Simulation summary

Within BLYP, tetragonal CsAuCl3 perovskite (I4/mmm, #139) is found to have an E_f of -1.14 eV atom⁻¹. Measurements on ZrAl2 (P63/mmc) find a formation enthalpy of -147 kJ/mol, or -0.508 eV per atom (give or take 0.024, at 298 K, from a review of thermodynamic studies). Within DFT (PBEsol), C14 ZrAl2 (P63/mmc) is found to have an E_f of -0.55 eV atom⁻¹. Within PET-OMat (a learned potential that was trained on PBE), at its own relaxed structure and not DFT's, C15 YFe2 is found to have an E_f of -0.04 eV atom⁻¹. L12 Mn3Ir (Pm-3m, #221) was studied in r2SCAN, corrected for spin-orbit coupling, where its E_f equals -0.36 eV atom⁻¹. Within SCAN, CrP4 (C2/c, #15) is found to have an E_f of -0.31 eV atom⁻¹. β-RuP4 (P-1) was studied in B3LYP, where its E_f equals -0.51 eV atom⁻¹. When BaTe (Fm-3m) is measured, the formation enthalpy is -64.4 kcal/mol (298 K). Within r2SCAN meta-GGA, B1 BaTe is found to have an E_f of -2.10 eV atom⁻¹. Within LAK, hexagonal YSi2 is found to have an E_f of -0.42 eV atom⁻¹.